Compound	Symmetry	Theory	MLIP-relaxed volume [Å³/atom]	Formation energy ΔE<sub>f</sub> with structures relaxed and evaluated by a machine-learned interatomic potential [eV atom⁻¹]	Energy relative to competing phases from a machine-learning potential at its own optimized geometries [meV atom⁻¹]	lab value
Li<sub>2</sub>CuSb	F-43m	the learned potential PET-MAD, at its own relaxed structure and not DFT's	15.55	-0.480	32	-
KSb<sub>4</sub>F<sub>13</sub>	P1	the learned potential PET-MAD, at its own relaxed structure and not DFT's	16.94	-2.540	41	KSb4F13 (I4/m): volume 16.42 Å³/atom (diffraction)
Gd<sub>5</sub>Au<sub>10</sub>Cd<sub>2</sub>In<sub>3</sub>	I4/mmm	the learned potential PET-OMATPES, at its own relaxed structure and not DFT's	21.37	-0.727	0.0	-
Na<sub>4</sub>NiTaO<sub>6</sub>	C2	the learned potential PET-OMATPES, at its own relaxed structure and not DFT's	11.06	-2.098	52	-
K<sub>4</sub>V<sub>5</sub>O<sub>14</sub>	C2	the learned potential PET-OMATPES, at its own relaxed structure and not DFT's	16.96	-2.457	62	-
Sc<sub>4</sub>Hf<sub>6</sub>Pt<sub>3</sub>Si	P6<sub>3</sub>/mmc	the learned potential PET-MAD, at its own relaxed structure and not DFT's	19.78	-0.687	145	-
LiFe2OF5	Cm	the learned potential PET-OMATPES, at its own relaxed structure and not DFT's	11.86	-2.441	100	-
Hf9Re3IrSi	P63/mmc	the learned potential PET-MAD, at its own relaxed structure and not DFT's	19.16	-0.498	49	-
Na<sub>10</sub>O<sub>9</sub>	I-4	the learned potential PET-MAD, at its own relaxed structure and not DFT's	13.40	-1.177	58	-
RbSi<sub>3</sub>BO<sub>8</sub>	C2	the learned potential PET-MAD, at its own relaxed structure and not DFT's	13.90	-2.850	40	-
Y<sub>2</sub>Pt<sub>3</sub>Si	P2<sub>1</sub>/m	the learned potential PET-MAD, at its own relaxed structure and not DFT's	19.33	-1.262	30	-
CsAuUNTe	P4/nmm	the learned potential PET-OMATPES, at its own relaxed structure and not DFT's	26.75	-1.181	49	-